Simulation summary

DFT (r2SCAN) gives hexagonal Laves phase Ru2Gd a magnetic moment of 2.08 μB/atom. As measured, it has a saturation moment per atom of 2.1 μB (MgZn2 type, 0 K).

HSEsol gives SnCs2I2Br4 (I4/mmm) a formation energy of -1.26 eV/atom.

r2SCAN+rVV10 predicts that EuAg2RbTe4 (P4mm) has a bulk modulus of 35 GPa.

r2SCAN+U gives FeBaO2 (C2/c) (remark: the magnetic order is undecided) a magnetic moment of 0.33 μB/atom.

hybrid DFT (HSE06) gives ordered PrBr1.5Cl1.5 (P-6) (remark: 4f levels left out) a calculated least direct gap of 4.87 eV.

DFT (r2SCAN) gives MnFe2Se4 (I222) a formation energy of -0.51 eV/atom.

DFT (r2SCAN) predicts that rock salt MgTe has a volume of 26.3 Å³/atom. In experiments on MgTe (P63mc), the volume is 32.42 Å³/atom (diffraction).

DFT (r2SCAN) predicts that PbEuLi2 (Fm-3m) has a shear modulus of 25 GPa and a Young's modulus of 60 GPa.

DFT (r2SCAN) predicts that Lu2CuPS2 (C2) has a formation energy of -1.67 eV/atom.

r2SCAN+rVV10 gives CuLa2SbS5 (Ima2) a density of 5.40 g/cm³ and a cohesive energy of 4.99 eV/atom.

DFT (r2SCAN) predicts that BiAcRa2O6 (C2/m) has a volume of 18.3 Å³/atom.

DFT-PBE predicts that CrPSe3 (Fdd2) has a density of 4.54 g/cm³, an energy above competing phases of 17 meV/atom and a cohesive energy of 3.40 eV/atom.

r2SCAN+rVV10 gives Cs3Zn4Sb5O18 (P-1) a formation energy of -1.69 eV/atom.

DFT (r2SCAN) gives Tl3Na (P63/mmc) a formation energy of -0.10 eV/atom.

r2SCAN+rVV10 gives ordered Sc0.5Al0.5N (R-3m) a density of 4.25 g/cm³, an energy above competing phases of 170 meV/atom and a cohesive energy of 6.18 eV/atom.

DFT (r2SCAN) gives ZnCd2AsI3 (Amm2) a magnetic moment of 0.00 μB/atom.